First-principles data

Task: estimate the PBE+D3(BJ) result for 2H-TaS2.
Answer: ΔHf -1.2 eV atom⁻¹
Experimentally, it has a formation enthalpy of -354 kJ/mol (powder, Kubaschewski's thermochemical tables).

Q: What does r2SCAN meta-GGA give for Hf4PtCd (space group C2/m) (remark: doubtful: it includes the strain energy of another functional's geometry)?
A: The ΔHf is -0.4 eV atom⁻¹.

Q: What does PET-MAD-S 1.6 (machine-learned potential) give for a sheet of ScSbSeSTe?
A: The ΔHf is -1.0 eV atom⁻¹.

Task: estimate the DFT-LDA result for a free-standing 2D crystal of Hf2S2SeTe (space group Pm) (layer number N = 1) (remark: doubtful: it includes the strain energy of another functional's geometry).
Answer: ΔHf -1.3 eV atom⁻¹

Task: estimate the SCAN result for Al5Ga3As4Sb4 (space group Pm) (remark: doubtful: it includes the strain energy of another functional's geometry).
Answer: ΔHf -0.3 eV atom⁻¹

Q: What does SevenNet-l3i5 (machine-learned potential) give for In2Ga3AlN6 (space group Cm)?
A: The ΔHf is -0.4 eV atom⁻¹.

Q: What does DFT (PBEsol) give for Ce2PAs (space group R-3m)?
A: The ΔHf is -1.4 eV atom⁻¹.

Q: What does PET-MAD-S 1.6 (machine-learned potential) give for Si2SnGe (space group P21/m)?
A: The ΔHf is 0.1 eV atom⁻¹.

Q: What does r²SCAN+rVV10 give for MgSiO3 (space group R3c) (remark: doubtful: it includes the strain energy of another functional's geometry)?
A: The ΔHf is -3.0 eV atom⁻¹.
When MgSiO3 (Pbca) is measured, the formation enthalpy is -1546 kJ/mol, or -3.204 eV/atom (298.15 K, critical evaluation of calorimetric and phase-equilibrium data).

Task: estimate the optB88-vdW result for Ba2S3 (space group I41md) (remark: doubtful: it includes the strain energy of another functional's geometry).
Answer: ΔHf -1.9 eV atom⁻¹

Q: What does DFT (PBEsol) give for AlTaO4 (space group C2/m)?
A: The ΔHf is -3.0 eV atom⁻¹.

Task: estimate the PBE+D3(BJ) result for Ga3Se2S (space group Cm).
Answer: ΔHf -0.6 eV atom⁻¹